How well do first-principles methods describe 14H-SiC?

Lattice constant c: measured: 35.277 Å (diffraction) | calculated: PBEsol 35.26 Å; PBE 35.43 Å; HSE06 35.18 Å; r2SCAN 35.23 Å
Volume: measured: 10.35 Å³/atom (diffraction) | calculated: PBEsol 10.34 Å³/atom; r2SCAN 10.33 Å³/atom; MACE-MPA-0 (machine-learned potential) 10.56 Å³/atom; PET-OMAD-S (machine-learned potential) 10.35 Å³/atom; PET-MAD-S 1.6 (machine-learned potential) 10.35 Å³/atom; Vashishta (force field) 10.32 Å³/atom; HSE06 10.28 Å³/atom; PET-OMat-S (machine-learned potential) 10.48 Å³/atom; CHGNet 0.3.0 (machine-learned potential) 10.49 Å³/atom; MEAM (force field) 10.35 Å³/atom; LDA 10.07 Å³/atom; PBE 10.5 Å³/atom; WC 10.49 Å³/atom; EDIP (force field) 10.38 Å³/atom
Lattice constant a: measured: 3.08 Å (diffraction) | calculated: r2SCAN 3.078 Å; PBEsol 3.081 Å; HSE06 3.074 Å; PBE 3.095 Å